CoNi3In2 [Cm] by HSEsol → calculated E$_g$ 0.00 eV
CuCd2ScTe4 [C2] by r2SCAN → calculated E$_g$ 1.54 eV
Be$_2$Hg$_2$ZnTe$_5$ [I-4m2] by HSE06 → calculated E$_g$ 1.48 eV
FePtF$_6$ [P-31c], ferromagnetic by LDA → calculated E$_g$ 0.00 eV
Hg$_2$Zn$_3$Se$_4$Te [R3m], under 4 GPa by HSE06 → calculated E$_g$ 0.81 eV
Hf2SnTe6 [C2/m] by HSE06+D3(BJ) → calculated E$_g$ 0.00 eV
fergusonite LuNbO$_4$, +1.5% equibiaxial strain in (001) by HSE06 → calculated E$_g$ 5.36 eV
Fe$_7$Co$_5$PtNi [P4mm] by N12 → calculated E$_g$ 0.00 eV
SeO$_3$ [Cmcm], under 2 GPa by OFR2 → calculated E$_g$ 2.18 eV
Cu4AgAl [C2/m] by MVS → calculated E$_g$ 0.00 eV
Ga$_2$Al$_2$PAs$_3$ [P3m1], uniaxially strained by -1% along [0001] by LC-ωPBE → calculated E$_g$ 6.24 eV
Cr3GaTiSe8 [R3m], spins up-up-down by AM05 → calculated E$_g$ 0.18 eV
Mg$_2$HgZnTe$_4$ [Pm] by HSE06 → calculated E$_g$ 1.46 eV
AgCdSbS$_4$ [I-4], at the lattice parameters of AgCdPS$_4$ by RS-DDH → calculated E$_g$ 2.13 eV
Ga$_3$Al$_4$P$_6$As [R3m], +3.6% biaxial (0001) strain at constant perpendicular cell length by HSE06 → calculated E$_g$ 2.06 eV
AgAlSnS$_4$ [C2] by HSEsol → calculated E$_g$ 1.97 eV
ordered In$_{0.4}$Ga$_{0.6}$As [Imm2], +1% equibiaxial strain in (001) by revPBE0 → calculated E$_g$ 1.25 eV; vs observed: In0.4Ga0.6As (alloy, F-43m): band gap 0.9 eV (polycrystal, direct, n-type, extrapolated to 0 K, optical absorption)
NbMoAl$_6$ [P4/mmm], uniaxially strained by -4.5% along [001] by PBEsol+DMFT → calculated E$_g$ 0.00 eV
HfTaSnTe6 [P3m1], +3% uniaxial strain along [11-20], other dimensions held by HSE06+D3(BJ) → calculated E$_g$ 0.00 eV
C$_{13}$H$_{16}$Ru [P2$_1$2$_1$2$_1$], under 4 GPa by r2SCAN → calculated E$_g$ 3.35 eV
Y$_3$C [R-3m], under 1.5 GPa by optB88-vdW → calculated E$_g$ 0.00 eV
ZrS$_2$I$_2$ [P-1], +1.5% biaxial (001) strain at constant perpendicular cell length by HSE06+D3 → calculated E$_g$ 2.15 eV
GeSnC [I4$_1$md] by HSE12 → calculated E$_g$ 0.00 eV
wurtzite InAs, uniaxially strained by +3% along [0001] by optB88-vdW → calculated E$_g$ 0.00 eV; vs observed: InAs (wurtzite, P63mc): band gap 0.44 eV (nanostructure, 300 K, polarized photocurrent spectroscopy)